DFT results

| crystal | symmetry | case | measured | functional | volume [Å³ per atom] |
|---|---|---|---|---|---|
| AlB3N3P | P3m1, No. 156 | at 1 GPa | - | PBE+D3(BJ) | 8.2 |
| tetragonal Cu2CdGeSe4 | - | +0.75% biaxial strain in the (110) plane | - | PET-OMAD-S (machine-learned potential) | 22.8 |
| Pt2GeSi | Pmc21, No. 26 | -3% biaxial strain in the (001) plane | - | r2SCAN | 15.4 |
| ZrAl3-type Pd3In | - | - | - | PBEsol | 15.6 |
| SnSi2O6 | C2, No. 5 | -0.5% uniaxial strain along [100] | - | MACE-MPA-0+D3(BJ) (machine-learned potential) | 14.0 |
| Zn2Al3 | C2/m, No. 12 | - | - | PBEsol | 15.5 |
| CuCr2Se4 | Fd-3m | - | volume = 19.72 Å³/atom (293 K, diffraction) | PBE | 20.1 |
| Y2Sc3N5 | C2/m, No. 12 | +2% biaxial strain in the (100) plane | - | PBEsol | 12.9 |
| Hf3TiO8 | Amm2, No. 38 | - | - | r2SCAN | 10.8 |
| LuIn2Si | P4/mmm, No. 123 | - | - | PW91 | 22.2 |
| InGaN2 | P3m1, No. 156 | - | - | PBE | 13.9 |
| Tl2InI3 | Cmmm, No. 65 | at 3 GPa | - | MACE-MPA-0 (machine-learned potential) | 34.3 |
| CuCoAl2 | Fm-3m, No. 225 | - | - | PBEsol | 12.1 |
| monoclinic AlNbO4 | - | - | - | LAK | 11.9 |
| Ta2NbGe6 | C222, No. 21 | +2% biaxial strain in the (010) plane | - | PBEsol | 16.3 |
| Pb2SSe | R-3m, No. 166 | -1% uniaxial strain along [1-100] | - | PET-MAD-S 1.6 (machine-learned potential) | 28.0 |
| MoPt2Si3 | Pmc21, No. 26 | -2.25% uniaxial strain along [001] | unstrained MoPt2Si3 (Pmc21): volume = 14.57 Å³/atom (293 K, diffraction) | PET-OMat-S (machine-learned potential) | 14.8 |
| MgZnO2 | P3m1 | +3% biaxial strain in the (0001) plane | - | rigid-ion Morse (force field) | 12.3 |
| orthorhombic Ca2Si | - | - | - | SevenNet-0+D3(BJ) (machine-learned potential) | 26.3 |
| NaBiTi2O6 | P4mm, No. 99 | at 2 GPa | - | LDA | 11.5 |
| Ni3Cu3Sn2 | Amm2 | +1.2% biaxial strain in the (100) plane | - | MACE-MPA-0 (machine-learned potential) | 13.8 |
| LiNO3 | R-3c, No. 167 | - | - | PBEsol+D3(BJ) | 9.2 |
| La2RuTiO6 | Fm-3m, No. 225 | at 5 GPa | - | PET-OMat-S (machine-learned potential) | 12.1 |
| LiTi2O4 spinel | - | - | volume = 10.55 Å³/atom (diffraction) | MACE-MPA-0 (machine-learned potential) | 10.7 |